{"formula": "ScNiO₃", "sg": "P4mm", "case": "6 GPa", "xc": "SevenNet-l3i5 (machine-learned potential)", "V/N [Å³ per atom]": 10}
{"formula": "TiTaW₂Mo₄", "sg": "P4/mmm", "case": "under biaxial strain of +1.5% in the (001) plane", "xc": "PET-OMAD-S (machine-learned potential)", "V/N [Å³ per atom]": 16}
{"formula": "Al₂NP", "sg": "P4̄m2", "xc": "PBEsol+D3", "V/N [Å³ per atom]": 15}
{"formula": "D019 Fe₃Ge", "xc": "DFT (PBE)", "V/N [Å³ per atom]": 12, "experiment": "volume = 12.21 Å³/atom (diffraction)"}
{"formula": "NbRu₃O₈", "sg": "R3̄", "case": "ε_[11̄00] = -1.2%, uniaxial", "xc": "DFT (PBE)", "V/N [Å³ per atom]": 10}
{"formula": "yttrium monotelluride", "sg": "F4̄3m", "xc": "r2SCAN meta-GGA", "V/N [Å³ per atom]": 40, "experiment": "YTe (Fm-3m): volume = 28.30 Å³/atom (diffraction)"}
{"formula": "cubic strontium stannate", "sg": "Pm3̄m", "xc": "revTPSS", "V/N [Å³ per atom]": 14, "experiment": "SrSnO3 (Pnma): volume = 13.13 Å³/atom (diffraction)"}
{"formula": "14H-silicon carbide", "xc": "CHGNet 0.3.0 (machine-learned potential)", "V/N [Å³ per atom]": 10, "experiment": "volume = 10.35 Å³/atom (diffraction)"}